Calculated properties

IrNb₉Se₂₀ (P1̄, No. 2) was studied in r2SCAN+rVV10, where its K0 equals 38 GPa.

Mn4SbAs3 (P-6m2) was studied in r2SCAN, where its K0 equals 63 GPa.

Within r2SCAN, CdCu₂O₃ (Pmmn, No. 59) is found to have a K0 of 79 GPa.

Fe₂GaNi₂ (R3̄m, No. 166) was studied in r2SCAN, where its K0 equals 177 GPa.

Within r2SCAN+rVV10, SbSe₆Sn₃ (P2₁/m, No. 11) is found to have a K0 of 32 GPa.

Within r2SCAN, Ga₂GeNa₂S₆ (Fdd2, No. 43) is found to have a K0 of 29 GPa.

K₃Ni₂O₄ (Cmcm, No. 63) was studied in r2SCAN+U+rVV10, where its K0 equals 52 GPa.

Within r2SCAN, GeO₆TeZn (P312, No. 149) is found to have a K0 of 154 GPa.

Within r2SCAN, Hf₄MgN₅ (I4/m, No. 87) is found to have a K0 of 259 GPa.

Within r2SCAN, IrPt₅ (P3̄m1, No. 164) is found to have a K0 of 288 GPa.

Within r2SCAN, FeN2 (Pnnm) is found to have a K0 of 204 GPa. In experiments on FeN2 (Pnnm), the bulk modulus is 344 GPa (powder X-ray diffraction in a diamond anvil cell).

Fe₄Ni (R3̄m, No. 166) was studied in r2SCAN, where its K0 equals 180 GPa. As measured, Fe0.8Ni0.2 (alloy, ε (hcp), P63/mmc) has a bulk modulus of 171.8 GPa (high-pressure phase, extrapolated to zero pressure, diamond-anvil XRD).